Simulation summary

crystal	symmetry	case	method	remark	maximum zone-center phonon frequency (no LO-TO splitting) [cm⁻¹]	measured
TiTa4Mo	C2/m	-	HSE06	without LO-TO splitting	251	-
Ta₂P₃	P6̄m2	lattice fixed to that of Mo₂P₃	PBEsol	without LO-TO splitting	646	-
La₃P₂Se	Immm	lattice fixed to that of La₃P₂S	MACE-MPA-0 (machine-learned potential)	without LO-TO splitting	248	-
Rb₂Mg₂PSb	P4mm	-	PBEsol	without LO-TO splitting	294	-
NaLaRuH6	F-43m	+4.5% shear strain between [001] and [110]	r2SCAN	without LO-TO splitting	1830	-
SnPbGe₃Si₃	Pm	biaxial ε∥ = +1.6%, (001) plane	LDA	without LO-TO splitting	358	-
CaNiAlSi2	I-4m2	-	HSE06	without LO-TO splitting	434	-
In₃Al₂P₂Sb₃	R3m	biaxial ε∥ = +3%, (0001) plane	r2SCAN	without LO-TO splitting	415	-
RbKPdC₂	P3m1	-	HSE06	without LO-TO splitting	1913	RbKPdC2 (alloy, P-3m1): highest zone-centre phonon = 1842 cm⁻¹ (Raman)
CsMgCuSe₂	Cmme	-	r2SCAN	without LO-TO splitting	340	-
ZnAlSbTe	R3m	-	PET-OMAD-S+D3(BJ) (machine-learned potential)	without LO-TO splitting	333	-
MnHfF₆	R3̄	lattice fixed to that of MnTiF₆	r2SCAN	without LO-TO splitting	633	-
Ca₂HgO₃	R3̄m	-	r2SCAN	without LO-TO splitting	682	-
K₂CaIBr₃	Cm	uniaxial strain ∥ [010]: +2%	PBEsol	without LO-TO splitting	200	-
SiSn	P6₃mc	biaxial ε∥ = -2%, (0001) plane	HSE06	without LO-TO splitting	370	-
Sc₂ZrTiAu₈	I4/mmm	-	r2SCAN	without LO-TO splitting	242	-
3R-NbS₂	R3m	biaxial ε∥ = +0.5%, (0001) plane	optB88-vdW	without LO-TO splitting	375	unstrained NbS2 (3-layer polytype, R3m): highest zone-centre phonon = 450 cm⁻¹ (Raman spectroscopy)
Na3InP2	Ibam	-	PBEsol	without LO-TO splitting	286	-
CdZn₄S₃Te₂	R3m	biaxial ε∥ = -1.5%, (112̄0) plane	r2SCAN	without LO-TO splitting	339	-
IrIn₂	C2/m	biaxial ε∥ = +4.5%, (001) plane	PBEsol	without LO-TO splitting	170	-
ScTi2InC	P4/mmm	-	PBEsol	without LO-TO splitting	632	-
CsHgInI6	P312	-	PET-MAD-S 1.6 (machine-learned potential)	without LO-TO splitting	143	-
Ni₂CuGa	P4/mmm	[110], [001] shear strain component = +4.5%	r2SCAN	without LO-TO splitting	289	-
CuScSe₂	Pmm2	0.5 GPa	LDA	without LO-TO splitting	317	-
YPd₂Al₃	P6/mmm	biaxial ε∥ = +3%, (101̄0) plane	HISS	without LO-TO splitting	433	-
Al4Se3S2	C2/m	-	r2SCAN	without LO-TO splitting	365	-
Mg₃Sc₂Rh	P4/mmm	-	MACE-MPA-0 (machine-learned potential)	without LO-TO splitting	214	-
Hf₂PdNi₃Al₂	P4̄m2	-	PBEsol	without LO-TO splitting	292	-
Hf₄PdZn	Cmmm	-	MACE-MPA-0 (machine-learned potential)	without LO-TO splitting	157	-
Si5C4Ge	Cm	-	PBEsol	without LO-TO splitting	798	-
NiAs-type ScTe	P6₃/mmc	biaxial ε∥ = -2%, (112̄0) plane	MACE-MPA-0 (machine-learned potential)	without LO-TO splitting	201	-
MgTaCo₂	P4/mmm	biaxial ε∥ = +1.6%, (001) plane	PBEsol	without LO-TO splitting	330	-